Calculated properties

TaWTe4 in P-6m2 by rev-vdW-DF2 => DOS within ~0.2 eV of EF 0.528 states/eV per atom
Sn3Si in R3m by PET-MAD-S 1.6 (machine-learned potential) => volume per atom 31.3 Å³/atom
Ga4PAsSb2 in Cm by MACE-MPA-0 (machine-learned potential) => elastic-constant Debye temperature TD 274.6 K
rhodium diselenide (RhSe2) in P63/mmc by PBE+D3(BJ) => formation energy per atom -0.14 eV atom⁻¹
WV2MoO10 in P-4 by r2SCAN meta-GGA => volume per atom 13.3 Å³/atom
ScAlN2 in R-3m, +2% strain applied along the [11-20] axis by r2SCAN meta-GGA (remark: without LO-TO splitting) => highest-frequency Γ mode without LO–TO splitting 695 cm^-1
InAl2As2P in P3m1 by r2SCAN meta-GGA => elastic-constant Debye temperature TD 363.8 K
HfSSe in P63mc by PBE+D3(BJ) => formation energy per atom -1.51 eV atom⁻¹
Ni2GeSi in Pmn21, (001) in-plane biaxial strain of +2% by DFT (PBEsol) => DOS within ~0.2 eV of EF 0.268 states/eV per atom, average in-plane normal stress (+ tensile, − compressive) 4.945 GPa
HfWO5 in Pm by PET-OMAD-S (machine-learned potential) => lowest optical-branch frequency at the BZ center (negative for an imaginary mode) -76.60 cm^-1
Co6GeSi5 in Pmm2 by DFT (PBEsol) => total magnetic moment per atom 0.19 Bohr magnetons per atom
FeB-type titanium monosilicide by DFT (PBEsol) => volume per atom 14.5 Å³/atom
In6GeS in P-6m2, 1.5 GPa by DFT (PBE) => relative change in volume ΔV/V0 -5.011 %
Cu2AlGaO4 in P-3m1 by HSE06 hybrid DFT => calculated VBM–CBM gap 2.89 eV; vs expt.: CuAl0.5Ga0.5O2 (alloy, R-3m): band gap 2.84 eV (optical absorption)
TiMo in Pm-3m by PET-OMat-S (machine-learned potential) => GH 6.64 GPa, VRH-averaged elastic modulus E 19.66 GPa, single-crystal elastic constant C11 198.8 GPa, single-crystal elastic constant C12 152.4 GPa, single-crystal elastic constant C44 1.83 GPa, Poisson's ratio (Voigt–Reuss–Hill average) 0.480
Bi4SSe5, two-dimensional (2D) nanosheet by PBE0@PBE => calculated VBM–CBM gap 2.09 eV